DFT results

[DFT-PBE] tetragonal TaRu, -1% biaxial strain in the (001) plane: atomic volume = 15.9 Å3/atom [measured: unstrained TaRu (P4/mmm): volume = 15.79 Å³/atom (diffraction)]
[DFT-PBE] tetragonal Cs2RbBr3 (I4/mmm), on the lattice of Cs2RbCl3: calculated E_gap = 4.53 eV
[DFT (LDA)] orthorhombic Ti2N2O (Cmc2_1), +1.5% uniaxial strain along [100]: atomic volume = 15.9 Å3/atom
[DFT-PBEsol] orthorhombic Ta2Cr3NbC6 (Pmmm), +0.75% uniaxial strain along [010]: atomic volume = 10.1 Å3/atom
[PET-MAD-S 1.6 (machine-learned potential)] alpha-TeO2: min. optical phonon freq. at Γ (imag. as negative) = 53.53 1/cm
[DFT-PBE] cubic MgZnGa4O8 (F-43m) (remark: doubtful: it includes the strain energy of another functional's geometry): formation energy from the elements = -1.94 eV per atom
[DFT-r2SCAN] SbNbO4 (Cmmm): calculated E_gap = 0.53 eV [measured: SbNbO4 (Pna21): band gap = 3.12 eV (powder)]
[DFT-PBE] cubic FeAl (Pm-3m), +2.4% biaxial strain in the (001) plane, other dimensions held: mean NN distance = 2.529 Å, shortest bond length from Al to its first coordination sphere = 2.529 Å, maximum first-shell bond length around aluminum = 2.529 Å
[DFT-PBEsol] SnGe4SiN8 (Pm), -1.6% uniaxial strain along [100]: a = 7.931 Å, b-axis length = 3.112 Å, lattice constant c = 8.167 Å, calculated density = 5.173 g cm⁻³, mean NN distance = 1.820 Å, shortest bond length from Ge to its first coordination sphere = 1.804 Å
[DFT-PBE] Co4HfNbSi4 (Cmmm), +0.8% biaxial strain in the (010) plane: a = 5.252 Å, b-axis length = 9.648 Å, lattice constant c = 5.253 Å, calculated density = 7.729 g cm⁻³, mean NN distance = 2.364 Å, shortest bond length from Hf to its first coordination sphere = 2.870 Å
[WC] monoclinic Sc2GaAlO6 (Cm) (remark: doubtful): harmonic average of the effective mass of holes over crystal directions = 2.431 m_e
[SevenNet-0 (machine-learned potential)] trigonal Sc3C2I (P-3m1) (remark: without LO-TO splitting): ω_max(Γ) = 504 1/cm
[DFT (LDA)] orthorhombic Ni3Cu3Sn2 (Pmm2): a = 4.194 Å, b-axis length = 5.294 Å, lattice constant c = 4.555 Å, calculated density = 9.919 g cm⁻³, mean NN distance = 2.543 Å, shortest bond length from Ni to its first coordination sphere = 2.556 Å
[DFT-PBEsol] tetragonal Co2GeSi2 (I4/mmm): formation energy from the elements = -0.12 eV per atom
[DFT-PBE] trigonal Hg2STe (P3m1): atomic volume = 31.9 Å3/atom
[DFT-PBE] monoclinic RbAgAu6S4 (Cm), +1% uniaxial strain along [010] (remark: doubtful): b-axis length = 4.538 Å
[DFT-PBEsol] tetragonal RuFe2Pd (P4/mmm), -0.8% uniaxial strain along [100] (remark: doubtful): lattice constant c = 5.727 Å, calculated density = 10.25 g cm⁻³, mean NN distance = 2.549 Å, shortest bond length from Pd to its first coordination sphere = 2.590 Å, maximum first-shell bond length around palladium = 3.024 Å, ⟨ε⊥⟩ = 0.364 %
[DFT-PBEsol] orthorhombic TiMoRu2Si2 (Pmc2_1): calculated density = 7.992 g cm⁻³, mean NN distance = 2.455 Å, a = 3.880 Å, b-axis length = 7.137 Å, lattice constant c = 6.035 Å, mean Ru-site bond distance (CN = 4) = 2.381 Å
[DFT-PBEsol] orthorhombic LuAlO3 (Imma), +1.5% shear strain between [100] and [010]: calculated E_gap = 4.48 eV
[DFT-PBE] Nb, at 8 GPa: atomic volume = 17.4 Å3/atom [measured: Nb (Im-3m) at ambient pressure: volume = 18.56 Å³/atom (diffraction)]
[DFT-PBEsol] Bi4SSe3Te2, nanosheet: E_vac − E_VBM = 5.69 eV
[DFT-PBE] orthorhombic WTi2VSi4 (Pmm2), -2.25% biaxial strain in the (001) plane: a = 3.053 Å, b-axis length = 7.712 Å, lattice constant c = 4.840 Å, calculated density = 6.452 g cm⁻³, mean NN distance = 2.537 Å, shortest bond length from Si to its first coordination sphere = 2.495 Å
[DFT-PBE] monoclinic Sn2CSi5 (Pm): calculated density = 3.905 g cm⁻³, mean NN distance = 2.225 Å, a = 5.561 Å, b-axis length = 3.821 Å, lattice constant c = 7.803 Å, conventional unit-cell parameter β = 90.09 degrees
[DFT-r2SCAN] monoclinic Hf2TaNbC4 (C2/m), +3% biaxial strain in the (001) plane: maximum first-shell bond length around tantalum = 2.299 Å, (001) out-of-plane strain = -1.385 %
[DFT (LDA)] monoclinic ZrTiSiGe (Pm), at 9 GPa: DOS near EF (about ±0.2 eV) = 0.256 states/eV per atom
[DFT (LDA)] tetragonal GaBP2 (P-4m2) (remark: doubtful: the gap is so narrow that the bands may be crossed or inverted): calculated E_gap = 0.12 eV
[DFT-PBE] monoclinic Sn3Sb5 (Cm), on the lattice of Bi3Sb5: DOS near EF (about ±0.2 eV) = 0.398 states/eV per atom
[DFT-PBE] rhombohedral SnSi6C7 (R3m): harmonic average of the effective mass of holes over crystal directions = 0.607 m_e
[r2SCAN+D4] In3AlAs4 (R3m), +0.75% biaxial strain in the (0001) plane: calculated min. direct gap = 0.267 eV
[GFN1-xTB (tight binding)] Si5C4Ge (P3m1), at 4 GPa: atomic volume = 13.1 Å3/atom
[DFT-PBEsol] tetragonal Sc3Al2N5 (I4/mmm): atomic volume = 10.2 Å3/atom
[PBE+U] rhombohedral MgNiMn3O8 (R-3m): atomic volume = 11.2 Å3/atom